Simulation summary

tetragonal Y2Sc3N5 (#139), (110) facet, 7.0 Å film; DFT (PBEsol); ionization potential 3.2 eV
tetragonal Sr2TiNbO6 (#87), Ca_Sr, 1 in 6; SCAN (remark: doubtful: it includes the strain energy of another functional's geometry); substitution energy 0.4 eV
beta-mercuric sulfide (#216), S_i[0], 32-atom cell, Hg-rich; DFT (PBEsol) (remark: doubtful); formation energy 1.6 eV
trigonal Ge3SSeTe (#156), V_S[0], 24-atom cell, from the pure elements; r2SCAN meta-GGA (remark: doubtful: it includes the strain energy of another functional's geometry); formation energy 2.3 eV
tetragonal ScGa2AlN4 (#111), C_N, 6.25% C; DFT-LDA; net spin moment of the cell 1 μB; largest spin moment on one atom 0.655 μB
NaCl-type cesium iodide; HSE06 hybrid DFT; theoretical band gap 4.9 eV [experiment: CsI (Pm-3m): band gap = 6.14 eV (9 K, three-photon spectroscopy)]
lithium hydroxide (LiOH), V_Li[0] in a sheet, 24-atom cell, from the pure elements; PBE+D3(BJ); formation energy 4.7 eV
tetragonal Ge5Si (#119), As_Si, 1 in 5; DFT (PBE); lattice constant a 4.062 Å; lattice constant c 17.26 Å; mean distance from the doped site to its 4 nearest neighbours 2.553 Å; change in volume per atom 1.941 %
orthorhombic Hf2ZrAl (#25), Ti_Al, 12.5% Ti; DFT (PBEsol); lattice constant a 3.105 Å; lattice constant b 4.939 Å; lattice constant c 5.306 Å; mean distance from the doped site to its 12 nearest neighbours 3.070 Å; change in volume per atom 0.268 %
trigonal MgCdHgTe3 (#156), P_Te (next to 4 Mg), 1 in 24; DFT (PBEsol); lattice constant a 4.558 Å; lattice constant c 22.35 Å; mean distance from the doped site to its 4 nearest neighbours 2.468 Å; change in volume per atom -1.536 %
B1 strontia, (110) facet, 3.6 Å film; DFT (PBE); ionization potential 3.2 eV
monoclinic InGaAlSb3 (#8), (010) facet, 13.3 Å film; DFT (PBEsol); ionization potential 4.6 eV